DFT results

Within SevenNet-0 (machine-learned potential), Al$_4$NiRhIr$_2$ (P4mm) (+0.75% biaxial strain in the (001) plane) is found to have a volume of 13 Å³ per atom.
ordered Ge$_{0.5}$Si$_{0.5}$C (P3m1) (-1% biaxial strain in the (0001) plane) was studied in r²SCAN, where its volume equals 11 Å³ per atom.
CoV$_4$Zr$_9$ (P6$_3$/mmc) was studied in GGA-PBE, where its volume equals 19 Å³ per atom.
LiAgGa2S4 (I-42m) (-1.2% biaxial strain in the (001) plane) was studied in PET-OMat-S+D3(BJ) (machine-learned potential), where its volume equals 20 Å³ per atom.
GeSiO$_3$ (Amm2) was studied in GGA-PBEsol, where its volume equals 12 Å³ per atom.
Within rev-vdW-DF2, NiCoMn$_2$Ge$_2$ (P$\bar{6}$m2) (-1.5% biaxial strain in the (0001) plane) is found to have a volume of 12 Å³ per atom.
Ga$_2$VMg (P$\bar{4}$3m) was studied in GGA-PBE, where its volume equals 18 Å³ per atom.
NaWO3 (Pm-3m) was studied in r2SCAN+D3(BJ), where its volume equals 12 Å³ per atom. In experiments on NaWO3 (Pm-3m), the volume is 11.50 Å³/atom (diffraction).
In (I4/mmm) was studied in GGA-PBEsol, where its volume equals 26 Å³ per atom. In experiments on it, the volume is 26.14 Å³/atom (diffraction).
ordered In$_{0.5}$Al$_{0.5}$N (P3m1) (-1.5% uniaxial strain along [0001]) was studied in r²SCAN, where its volume equals 13 Å³ per atom.
Within DFT-LDA, ordered In$_{0.75}$Ga$_{0.25}$P (P$\bar{4}$3m) is found to have a volume of 23 Å³ per atom.
rock-salt SnTe (Fm$\bar{3}$m) was studied in GGA-PBE, where its volume equals 33 Å³ per atom. Experiment gives it a volume of 31.45 Å³/atom (diffraction).
Within PET-OMat-S (machine-learned potential), Be$_2$Cd$_3$S$_5$ (R3m) is found to have a volume of 21 Å³ per atom.
Si$_3$C (P3m1) (+2.4% biaxial strain in the (0001) plane) was studied in SevenNet-0 (machine-learned potential) (remark: doubtful: it relaxed to a cell whose proportions differ from the given one's by over 8%), where its volume equals 15 Å³ per atom.
Within GGA-PBE, ZrCaO$_3$ (P3m1) is found to have a volume of 13 Å³ per atom. As measured, ZrCaO3 (Pm-3m) has a volume of 12.99 Å³/atom (diffraction).
Within GGA-PBEsol, MoNbAs$_2$ (Pmm2) is found to have a volume of 16 Å³ per atom.
Within GGA-PBEsol, CrFeCo4Ge2 (R-3m) (-2% biaxial strain in the (0001) plane) is found to have a volume of 11 Å³ per atom.
Fe$_4$NiMgO$_8$ (R3m) (-2.4% biaxial strain in the (0001) plane) was studied in GGA-PBEsol (remark: not the ground state; doubtful: the cells may be in different spin or electronic states, so their differences needn't come from the stated change), where its volume equals 9 Å³ per atom.
Within GGA-PBE, hcp Co is found to have a volume of 11 Å³ per atom. As measured, it has a volume of 11.07 Å³/atom (diffraction).
Within r²SCAN, Ni$_5$Pt$_3$CoFe$_3$ (Pmm2) (-2.25% biaxial strain in the (001) plane) is found to have a volume of 12 Å³ per atom.
Within MACE-MPA-0 (machine-learned potential), AlTa$_4$C$_3$ MAX phase is found to have a volume of 13 Å³ per atom. Experiment gives it a volume of 12.64 Å³/atom (293 K, diffraction).
ordered PbS$_{0.75}$Se$_{0.25}$ (Cmmm) (+3% biaxial strain in the (001) plane) was studied in GGA-PBE, where its volume equals 29 Å³ per atom.
TaVC$_2$ (R$\bar{3}$m) (+0.75% uniaxial strain along [0001]) was studied in PET-OMat-S (machine-learned potential), where its volume equals 10 Å³ per atom.
Within RPBE, ordered KCl$_{0.5}$Br$_{0.5}$ (P4/mmm) is found to have a volume of 38 Å³ per atom.